Calculated properties

At the GGA-PBEsol level, Al3InN4 in R3m (under biaxial strain of +2.4% in the (0001) plane) shows an out-of-plane strain ε_⊥ for the (0001) orientation of -1.043 %.
According to PBEsol+SOC, AgRhMg4 in P4/mmm (P = 1.5 GPa) has a calculated energy band gap of 0.00 eV.
At the r2SCAN+D3(BJ) level, ScNbSi in P4/nmm shows a cell volume per atom of 18.3 Å³/atom.
At the GGA-PBEsol level, Ce2O2Te in P-3m1 (remark: without LO-TO splitting) shows a highest phonon wavenumber at q = 0 (without LO–TO splitting) of 352 cm⁻¹.
According to LDA, TlLiS in P3m1 has a cell volume per atom of 21.4 Å³/atom.
According to TASK, AuK4Br2Cl in P2/m has a conduction-band effective mass of 0.79 mₑ.
According to r²SCAN, Ge4S2SeTe in Cm (P = 1.5 GPa) has a lowest zone-center optical phonon frequency (negative if imaginary) of 57.95 cm⁻¹.
According to rMS-RPBEl, Ga4Mn in Im-3m (P = 4 GPa) has a cell volume per atom of 16.5 Å³/atom.
According to HSE06, WPt2Cu in P4/mmm has a C13 of 182.2 GPa, a C33 of 301.3 GPa, a C44 of 138.4 GPa, a Poisson's ratio (Voigt–Reuss–Hill average) of 0.288, a longitudinal acoustic velocity (polycrystalline average) of 4.613 km/s and a polycrystalline transverse sound velocity of 2.516 km/s.
At the GLLB-SC level, SnCaSe2 in R-3m (lattice parameters set to SrSnSe2 values) shows a calculated energy band gap of 1.97 eV.
According to r²SCAN, ZnN6 in C2 (-1.6% biaxial strain in the (001) plane) has an out-of-plane strain ε_⊥ for the (001) orientation of 1.040 %.
At the HSE06 level, Al2In2SbAs3 in P-4m2 (-1.5% [001] uniaxial strain) shows a cell volume per atom of 26.8 Å³/atom.
According to vdW-DF-C09, Mg4LaCa in Immm has an enthalpy of formation of -0.06 eV per atom.
At the HSE06 level, AgCa3 in P-6m2 shows a lowest zone-center optical phonon frequency (negative if imaginary) of 55.87 cm⁻¹.
At the r2SCAN0 level, BaLi2S2 in I4/mmm shows a cell volume per atom of 20.1 Å³/atom.
At the PBEsol+DMFT level, alpha-MoTe2 (under biaxial strain of -3% in the (0001) plane) shows a largest persistent d-electron local moment in the paramagnet of 0.050 Bohr magnetons and a maximum instantaneous local moment of a d shell of 1.772 Bohr magnetons.
At the LDA level, Al7P2As5 in R3m (lattice parameters set to Ga7P2As5 values) shows a calculated energy band gap of 1.27 eV.
At the PET-OMat-S (machine-learned potential) level, AgPtTi in I4mm shows a lowest zone-center optical phonon frequency (negative if imaginary) of 118.1 cm⁻¹.
According to HSE06+D3, BaBi2O4 in R-3m has a cell volume per atom of 20.6 Å³/atom.
At the GGA-PBEsol level, ZnLi3 in I4/mmm shows a cell volume per atom of 15.9 Å³/atom.
At the GGA-PBEsol level, NbN in Cm shows an electron-phonon coupling constant λ of 0.523 and a mean free path of electrons at 300 K of 3.730 nm. When NbN (Fm-3m) is measured, the electron–phonon coupling constant is 0.906 (by McMillan's formula).
At the r²SCAN level, IrRuSc2 in P4/mmm shows a cell volume per atom of 16.5 Å³/atom.
According to MACE-MPA-0 (machine-learned potential), CuBC4N4 in P-43m (-4.5% [001] uniaxial strain) has a strain energy of 0.733 meV atom⁻¹ and a uniaxial stress (tension positive) of -0.308 GPa.
At the rev-vdW-DF2 level, γ-Rh2SrAs2 (remark: without LO-TO splitting) shows a highest phonon wavenumber at q = 0 (without LO–TO splitting) of 237 cm⁻¹.